HSE06+D3 gives PtS2 in R-3m (at 8 GPa) a volume of 19.0 Å³/atom. When PtS2 (P-3m1) at ambient pressure is measured, the volume is 18.26 Å³/atom (diffraction).

r²SCAN gives Al$_2$MgSiZn in #107 (+1% uniaxial strain along [110]) a volume of 17.6 Å³/atom.